Simulation summary

HSE06@PBE gives the (111) cubic SrH2 surface (space group #225) (slab thickness = 10.2 Å) an electron affinity of 2.19 eV.

DFT (LDA) predicts that the (11-20) rhombohedral CaGa2Sb2 surface (space group #166) (slab thickness = 6.5 Å) has a calculated band gap of 0.00 eV.

DFT-HSE06 predicts that an isolated sheet of VCrBr6 (remark: doubtful: the cells may be in different spin or electronic states, so their differences needn't come from the stated change) has a calculated band gap of 0.79 eV.

PW91 predicts that a neutral O vacancy (site 5 of 5) in HfWO5 (space group Pm) (28-atom cell, from the pure elements) (remark: doubtful: it includes the strain energy of another functional's geometry) has a formation energy of 3.64 eV.

DFT-PBEsol gives monoclinic PdNi3Si4 (space group #6) a lattice constant a of 5.249 Å, a lattice constant b of 3.352 Å, a lattice constant c of 5.693 Å, a density of 6.546 g/cm³, a mean distance to the nearest neighbour of 2.297 Å and a mean distance from Ni to its 10 nearest neighbours of 2.499 Å.

DFT (LDA) gives the (100) orthorhombic TaIrSi2 surface (space group #31) (slab thickness = 6.2 Å) a work function of 4.89 eV.

Experiment gives bulk Nb2O5 (orthorhombic T-phase, Pbam) a band gap of 3.42 eV (powder, UV-vis spectroscopy). RPBE predicts that the (010) orthorhombic Nb2O5 surface (space group #59) (slab thickness = 12.9 Å) has a calculated smallest direct gap of 2.295 eV.

In the lab, undoped ZnSiP2 (chalcopyrite, I-42d) shows a band gap of 2.07 eV (298 K, pseudodirect, possibly indirect). DFT-r2SCAN gives a neutral Zn vacancy (V_Zn) in chalcopyrite ZnSiP2 (space group #122) (32-atom simulation cell) (remark: doubtful: the moment doesn't fit the electron count, so bands are partly filled on this k-mesh) a calculated widest gap near the Fermi level of 1.356 eV and a calculated gap between filled and empty levels of 0.000 eV.

HSEsol predicts that the (11-20) CuPt-ordered Ga0.5Al0.5As surface (slab thickness = 4.1 Å) has a calculated band gap of 2.42 eV.

WC gives the (101) tetragonal Ni2B surface (space group #140) (slab thickness = 8.0 Å) a density of states within about 0.2 eV of the Fermi level of 0.617 states/eV per atom.

DFT-PBE predicts that Li on the Ni site (Li_Ni) (site 1 of 3) in monoclinic FeNi5O6 (space group #12) (1-in-10 replacement) (remark: not the ground state) has a lattice constant a of 15.52 Å, a lattice constant b of 2.984 Å, a lattice constant c of 5.173 Å, a mean distance from the doped site to its 6 nearest neighbours of 2.166 Å and a change in volume per atom of -1.258 %.

WC gives monoclinic Ge2BiSbS5 (space group #8) (remark: doubtful: it includes the strain energy of another functional's geometry) an energy of mixing from Ge2Bi2S5 and Ge2Sb2S5 in the Cm structure of 1.468 meV/atom.

DFT-PBE predicts that the (100) surface of FeB-type TiSi (space group Pnma) (12.9 Å film) has a density of states within about 0.2 eV of the Fermi level of 0.534 states/eV per atom.

DFT-PBEsol gives the (100) tetragonal HfSi4C5 surface (space group #82) (slab thickness = 14.1 Å) a surface energy of 3.69 J/m2.

DFT-PBEsol gives CdZnSeS (space group I212121) (remark: doubtful: it includes the strain energy of another functional's geometry) an energy of mixing from CdZnS2 and CdZnSe2 in the P-4m2 structure of 3.586 meV/atom.

DFT-PBE predicts that Nb on the vanadium site (Nb_V) (3-fold site) in orthorhombic V5B2Si (space group #69) (1-in-20 replacement) has a substitution energy of 0.32 eV.

optB86b-vdW gives orthorhombic ordered W0.5Mo0.5Te2 (space group #31) (remark: doubtful: it includes the strain energy of another functional's geometry) a formation energy of -0.15 eV/atom.

PBE+D3(BJ) predicts that monoclinic HfSnSe4 (space group #10) has a lattice constant a of 6.012 Å, a lattice constant b of 3.752 Å, a lattice constant c of 6.690 Å, a density of 6.749 g/cm³, a mean distance to the nearest neighbour of 2.686 Å and a β of the conventional cell of 91.52 °.

DFT-PBEsol gives an isolated sheet of InSb3Se4TeS a formation energy of -0.24 eV/atom.

DFT-PBE predicts that the (110) bcc Fe surface (space group #229) (slab thickness = 10.0 Å) has a mean distance to the nearest neighbour of 2.459 Å, a distance between the film's outermost nuclei of 8.045 Å and a shortest distance between two atoms of 2.459 Å.

SevenNet-l3i5 (machine-learned potential) gives orthorhombic In3GaTe3Se (space group #71) a formation energy of -0.30 eV/atom.

DFT-r2SCAN gives Ta2Mo2O11 (space group R-3m) (remark: doubtful: it includes the strain energy of another functional's geometry) a formation energy of -2.59 eV/atom.

DFT-PBEsol gives a neutral Si vacancy (V_Si) (site 2 of 4) in monoclinic CoPt2NiSi4 (space group #6) (32-atom simulation cell) a density of states within about 0.4 eV of the Fermi level of 0.338 states/eV per atom.

DFT-PBE gives the (010) orthorhombic CoNi2Al3 surface (space group #65) (slab thickness = 6.1 Å) a surface energy of 1.59 J/m2.

rSCAN gives body-centered cubic Pb a density of states within about 0.4 eV of the Fermi level of 0.534 states/eV per atom.

PBE+D3(BJ) predicts that neutral antisite S on the Se sublattice (S_Se) (site 2 of 3) in monoclinic ordered InSe0.5S0.5 (space group #8) (36-atom simulation cell, with respect to the elemental phases) has a formation energy of -0.23 eV.

vdW-DF2 predicts that the (100) MnP-type CoP surface (slab thickness = 7.5 Å) has a work function of 5.07 eV.

Experiment gives SrF2 (Fm-3m) an ionisation energy of 10.96 eV (printed as work function, counted from valence band top). DFT-PBEsol gives the (110) surface of cubic SrF2 (space group Fm-3m) (12.2 Å film) an ionization energy of 6.53 eV.

optB88-vdW predicts that the (001) monoclinic CoAl6 surface (space group #12) (slab thickness = 12.7 Å) has a work function of 4.19 eV.

r²SCAN+D3(BJ) gives monoclinic ordered PtS0.5Se1.5 (space group #10) a lattice constant a of 8.238 Å, a lattice constant b of 3.680 Å, a lattice constant c of 8.294 Å, a density of 8.863 g/cm³, a mean distance to the nearest neighbour of 2.459 Å and a β of the conventional cell of 100.8 °.

DFT-PBEsol gives monoclinic ScGaO3 (space group #12) a bulk modulus of 153 GPa.

DFT-PBEsol gives monoclinic ordered PdGe0.5Si0.5 (space group #4) a lowest optical phonon at the zone centre (negative if imaginary) of 61.48 cm⁻¹.